tetragonal I<sub>6</sub>PtRb<sub>2</sub> (P4/mnc, tetragonal) by r2SCAN+rVV10 → volume 38.5 Å³/atom [observed: I6PtRb2 (Fm-3m): volume = 39.20 Å³/atom (diffraction)]